[GGA-PBE] SrTiO3 (STO) (R3m) (remark: doubtful): directionally averaged hole effective mass (harmonic mean) = 1.206 m0
[GFN1-xTB (tight binding)] AlGaInP3 (P3m1), under uniaxial strain of -2.25% in the [1-100] direction, other dimensions fixed: lowest optical phonon frequency at Γ (imaginary shown as negative) = 47.55 1/cm
[LDA] γ-HAlO2 (Cmc2_1), +1.6% equibiaxial strain in (010), other strain components zero: calculated energy band gap = 5.12 eV
[GGA-PBE] KNbO3 (Pm-3m), +2.4% uniaxial strain along [111]: energy relative to the unstrained structure = 5.339 meV per atom, uniaxial stress (tension positive) = 5.641 GPa
[MACE-MPA-0 (machine-learned potential)] MgTiO3 (R3m) (remark: without LO-TO splitting): highest phonon wavenumber at q = 0 (without LO–TO splitting) = 707 1/cm; vs measured: MgTiO3 (R-3): highest zone-centre phonon 714 cm⁻¹ (powder, 293 K, Raman spectroscopy)
[GGA-PBE] Cd8S4Se3Te (Pm), +1% strain applied along the [001] axis: volume = 28.7 Å^3/atom
[GW (G₀W₀@PBE)] hexagonal gallium(III) nitride, (0001)-plane biaxial strain: +1.5%: calculated minimum direct band gap = 2.583 eV; vs measured: unstrained GaN (P63mc): band gap 3.4 eV (bulk)
[GGA-PBEsol] zinc-blende cadmium telluride, (001)-plane biaxial strain: -2%: density = 5.906 g cm⁻³, ⟨d_NN⟩ = 2.800 Å, minimum distance from Cd to its nearest neighbors = 2.800 Å, largest Cd–ligand distance in the first coordination shell = 2.800 Å, lattice strain perpendicular to the (001) planes = 2.675 %; vs measured: unstrained CdTe (cubic, F-43m): density 5.85 g/cm³
[GGA-PBEsol] Nb2O5 (niobium(V) oxide) (Pmmn): static k value = 25.7; vs measured: Nb2O5 (amorphous): static permittivity 41.4 (ac value)
[WC] HgZnSSe (P3m1) (remark: doubtful: the gap is so narrow that the bands may be crossed or inverted): calculated minimum direct band gap = 0.108 eV
[PET-MAD-S 1.6 (machine-learned potential)] Ta3SiGe4 (P-43m): enthalpy of formation = 0.87 eV per atom
[LDA] CsAsF6 (cesium hexafluoroarsenate) (R-3): density = 4.434 g cm⁻³, ⟨d_NN⟩ = 1.903 Å, a-axis lattice constant = 7.415 Å, unit-cell edge length c = 7.594 Å, average distance from the As site to its 6 nearest neighbors = 1.750 Å; vs measured: a = 7.723 Å (single crystal, single-crystal X-ray diffraction)
[GGA-PBEsol] C54 titanium digermanide (Fddd), under uniaxial strain of +1.5% in the [010] direction, other dimensions fixed: ⟨d_NN⟩ = 2.612 Å, minimum distance from Ge to its nearest neighbors = 2.612 Å, largest Ge–ligand distance in the first coordination shell = 2.915 Å
[GLLB-SC] InGe2SbS5, sheet, +3.6% biaxial strain in its plane: effective mass of electrons = 0.27 m0
[revPBE] ordered Si0.5Ge0.5 (Fm-3m): volume = 18.7 Å^3/atom
[revPBE] CsCl-type ZrOs: enthalpy of formation = -0.56 eV per atom
[GW (G₀W₀@PBE)] CdCl2 (cadmium(II) chloride) (R-3m): calculated energy band gap = 5.38 eV; vs measured: band gap 6.4 eV (single crystal, near-normal-incidence reflectance)
[MS2] Pd2Pt2GeSi3 (Pm): volume = 15.0 Å^3/atom
[SevenNet-0 (machine-learned potential)] CuScO2 (copper scandium oxide) (P-6m2): enthalpy of formation = -2.01 eV per atom
[r²SCAN] cubic LaAlO3 (Pm-3m), -1% biaxial strain in the (111) plane (remark: without LO-TO splitting): highest phonon wavenumber at q = 0 (without LO–TO splitting) = 691 1/cm
[GGA-PBEsol] CoCu (Cmmm): a-axis lattice constant = 2.588 Å, b lattice parameter = 4.046 Å, unit-cell edge length c = 4.183 Å, density = 9.287 g cm⁻³, ⟨d_NN⟩ = 2.402 Å
[PET-OMat-S (machine-learned potential)] half-Heusler hafnium nickel tin: polycrystalline P-wave velocity = 4.767 km s⁻¹, shear sound speed (polycrystalline) = 2.739 km s⁻¹, Debye temperature (elastic) = 339.7 K
[r²SCAN] CuCl2 (cupric chloride), two-dimensional (2D) nanosheet, uniaxially strained in-plane by +3%, normal to a shortest lattice vector, remaining dimensions unchanged: maximum spin magnetic moment on a single atom = 0.543 μ_B
[GGA-PBE] IrCo (Pm): magnetization M = 0.86 μB/atom